Calculated properties

monoclinic Ru2CuAl6 (space group C2/m) (at 10 GPa) was studied in DFT (r2SCAN), where its V/N equals 13.0 Å³ per atom.

Within MACE-MPA-0 (machine-learned potential), trirutile Ta2VO6 (remark: not the ground state) is found to have a V/N of 12.0 Å³ per atom. In experiments on it, the volume is 11.05 Å³/atom (diffraction).